DFT results

Calculations on Mg5ZnO6 (space group #12) (+1.5% biaxial strain in the (010) plane, other dimensions held) with rigid-ion Morse (force field) yield a strain energy Es of 5.265 meV/atom and an avg. in-plane stress (+ = tension) of 5.719 GPa.
Calculations on Ga10P8SbAs (space group #6) with PBE yield a unit-cell parameter a of 6.853 Å, a b-axis length of 3.961 Å, a c lattice constant of 16.34 Å, a density of 4.318 g/cm3, a ⟨dNN⟩ of 2.396 Å and a β (conventional cell) of 98.00 deg.
With PET-MAD-S 1.6+D3(BJ) (machine-learned potential), we obtain for PbBi6Te10 (space group #166) (-2.25% biaxial strain in the (0001) plane) an average volume per atom of 34.1 Å³/atom. As measured, unstrained PbBi6Te10 (R-3m) has a volume of 33.75 Å³/atom (diffraction).
With WC, we obtain for FePd (space group #166) a density of states within about 0.2 eV of the Fermi energy of 0.942 states/eV per atom, an average electron speed at the Fermi level of 3.644 10⁵ m/s, a spin polarization around the Fermi energy of -69.04 % and a maximum spin magnetic moment on a single atom of 2.970 Bohr magnetons. Measurements on FePd (CuAu type, P4/mmm) find an ordered moment of 2.9 μB (for Fe, ordered state).
Calculations on Tl2Te5 (space group #87) with PBEsol (remark: without LO-TO splitting) yield a maximum zone-center phonon frequency (no LO-TO splitting) of 151 cm^-1.
With LDA, we obtain for Ga6N5P (space group Cm) (remark: doubtful: it includes the strain energy of another functional's geometry) a ΔEf of -0.53 eV/atom.
Calculations on Pb2CrSe2Te (space group P3m1) with PBE yield a net magnetic moment μ of 0.53 μB per atom.
Calculations on MnTe (space group #194) (+2.25% shear strain between [0001] and [11-20]) with PBEsol yield an average electron speed at the Fermi level of 3.386 10⁵ m/s, a maximum spin magnetic moment on a single atom of 3.745 Bohr magnetons, a strain energy Es of 1.133 meV/atom and a σ_shear of 0.742 GPa. Experiment gives unstrained MnTe (NiAs type, P63/mmc) an ordered moment of 5 μB (for Mn).
With WC, we obtain for an ultrathin sheet of WS2 (+1% biaxial strain in its plane) an electron affinity (EA) of 4.00 eV.
With PET-MAD-S 1.6 (machine-learned potential), we obtain for Nb3AsP2 (space group Cm) (Cm order with 42% unlike pairs) an average volume per atom of 16.5 Å³/atom.
Calculations on MgSnO2 (space group #99) with PBE+D3(BJ) yield a ΔEf of -1.75 eV/atom.
With PBEsol, we obtain for Ge5Si3 (space group #156) (+2.4% uniaxial strain along [1-100]) an average volume per atom of 21.9 Å³/atom.
Calculations on KLiTa2O6 (space group #5) (-1% biaxial strain in the (010) plane) with PBEsol yield a me* of 2.50 m₀.
With PBE, we obtain for EuMn2Sb2 (space group #156) (at 6 GPa) a density of 7.158 g/cm3, a ⟨dNN⟩ of 2.688 Å and a ⟨dNN⟩ (Eu site, 6-fold coordination) of 3.117 Å.
With WC, we obtain for AuO2 (space group #141) a theoretical band gap of 0.00 eV.
Calculations on Ti2PtNiSi4 (space group Pm) with PET-OMat-S (machine-learned potential) (remark: without LO-TO splitting) yield a maximum zone-center phonon frequency (no LO-TO splitting) of 401 cm^-1.